NaCuAs in P6₃/mmc was studied in DFT-LDA, where its atomic volume equals 19 A^3/atom. Within PET-OMat-S+D3(BJ) (machine-learned potential), Cs₂LiSbCl₆ in P4/mmm (P4/mmm order with 67% unlike pairs) is found to have an atomic volume of 29 A^3/atom. Within DFT-LDA, InB₂As₃ in Fmm2 is found to have an atomic volume of 20 A^3/atom. ordered Hf₀.₂₅Zr₀.₇₅C in C2/m (+3% biaxial strain in the (010) plane) was studied in SevenNet-l3i5 (machine-learned potential), where its atomic volume equals 14 A^3/atom. MoRu in P6̄m2 (+1% uniaxial strain along [11-20]) was studied in GGA-PBEsol, where its atomic volume equals 14 A^3/atom. zinc-blende CoN was studied in GGA-PBE, where its atomic volume equals 10 A^3/atom. Within rev-vdW-DF2, Bi2O2Te in R3m is found to have an atomic volume of 22 A^3/atom. Within RPBE, anatase-type ZrO₂ is found to have an atomic volume of 15 A^3/atom. In the lab, ZrO2 (P21/c) shows a volume of 11.88 Å³/atom (diffraction).